We ran HSE06 on orthorhombic CsO₄VZn (space group Pna2₁) and found that its calculated minimum direct band gap is 5.35 eV. We ran r2SCAN+rVV10 on rhombohedral F₄H₂Mg (space group R-3) and found that its density ρ is 2.56 g/cm³, its energy relative to competing phases is 21 meV/atom and its cohesive energy of the solid is 4.03 eV/atom. When BiCuS2 (space group Pnma) is calculated with r2SCAN, the cell volume per atom is 22.0 Å^3/atom. In experiments on it, the volume is 21.81 Å³/atom (diffraction). When Sr2Y2RhPd3 (space group Pmm2) is calculated with r2SCAN, the density ρ is 6.58 g/cm³, the energy relative to competing phases is 36 meV/atom, the cohesive energy of the solid is 4.41 eV/atom and the total DOS at the Fermi energy is 0.39 per eV per atom. We ran r2SCAN on the orthorhombic As₄CsNaPd₄(100) surface (space group Pmc2₁) and found that its workfunction is 0.90 eV. When cubic double perovskite Ba₂NbO₆Y is calculated with HSE06, the calculated band gap is 4.50 eV. Experiment gives Ba2NbO6Y (Fm-3m) a band gap of 3.8 eV (powder, diffuse reflectance). When monoclinic NbO₆Re (space group C2) is calculated with HSE06, the calculated band gap is 2.70 eV. We ran r2SCAN+rVV10 on the (20-1) surface of WAs2 (space group C2/m) and found that its workfunction is 5.13 eV. When the D022 Al₃Hf(101) surface (space group I4/mmm) is calculated with PBE, the surface energy σ is 1.62 J/m². We ran HSE06 on rhombohedral La₆O₁₂W (space group R-3) and found that its calculated minimum direct band gap is 4.63 eV. We ran r2SCAN on cubic AsBaPd (space group P2₁3) and found that its cell volume per atom is 26.0 Å^3/atom. We ran VASP (PBEsol) on GaP:Be (N_Be = 6×10¹⁵ cm⁻³, ε = +0.6%) and found that its dopant ionization energy is 43.0 meV, its root-mean-square radius is 2.59 nm and its impurity freeze-out temperature is 101 K. When Sn solute in (001)-oriented Si (+3% strain) in contact with Cl at Δμ = −0.04 eV is calculated with our DFT code (r2SCAN), the surface energy per unit area is 0.421 J/m², the distance to the nearest boundary in the phase diagram is 0.97 eV and the ΔE (segregation) is -0.114 eV. We ran r2SCAN+rVV10 on the (110) surface of Cs2SnBrF5 (space group I4mm) and found that its surface energy σ is 0.21 J/m². When BaCaRuSi (space group P4/nmm) is calculated with r2SCAN+rVV10, the density ρ is 4.27 g/cm³ and the cohesive energy of the solid is 4.46 eV/atom. We ran our DFT code (r2SCAN) on c-BN:Be ([Be] = 10^18.95 cm⁻³, growth temperature 1700 °C, anion share 1) and found that its log10 p (cm^-3) is 18.27, its common logarithm of the solubility per cubic centimeter is 19.79 and its dopant chemical potential relative to saturation is -0.662 eV.